## Th3P4-type La₃S₄, r²SCAN-relaxed geometry
RPA results
bulk elastic modulus: 93 GPa
experimental value: bulk modulus = 74 GPa

## rock-salt rubidium bromide
PET-OMAD, Reuss's bound at 300 K, on a structure that the potential relaxed and DFT didn't results
bulk elastic modulus: 12 GPa
experimental value: bulk modulus = 13 GPa (polycrystal, 298 K)

## o-Fe₇C₃ (space group #62)
AM05 results
bulk elastic modulus: 265 GPa
experimental value: Fe7C3 (phase not stated): bulk modulus = 186 GPa (300 K, ferromagnetic, from 0-7 GPa compression fit, powder X-ray diffraction)

## chalcopyrite copper gallium sulfide
revTPSS results
bulk elastic modulus: 81 GPa
experimental value: bulk modulus = 96 GPa (gallite, isothermal, static compression)

## tetragonal zircon BiVO4 (space group I41/amd)
r²SCAN0 results
bulk elastic modulus: 133 GPa
experimental value: BiVO4 (C2/c): bulk modulus = 150 GPa

## rock-salt europium telluride
rVV10 results
bulk elastic modulus: 37 GPa
experimental value: bulk modulus = 40 GPa

## MAX-phase Ti₂AlN
rVV10 results
bulk elastic modulus: 156 GPa
experimental value: bulk modulus = 169 GPa (powder, synchrotron X-ray diffraction in a diamond anvil cell to about 50 GPa)

## BN (space group F-43m)
PBE results
bulk elastic modulus: 372 GPa
experimental value: bulk modulus = 400 GPa (zinc blende, 300 K)